Calculated properties

compound  symmetry  method  remark  net spin moment [Bohr magnetons per atom]  experiment
CuK2Cl4  #123  DFT-HSE06  not the ground state  0.14  -
MnCoP  #62  DFT-PBEsol  -  0.96  net moment 1.01 μB/atom (from the magnetisation)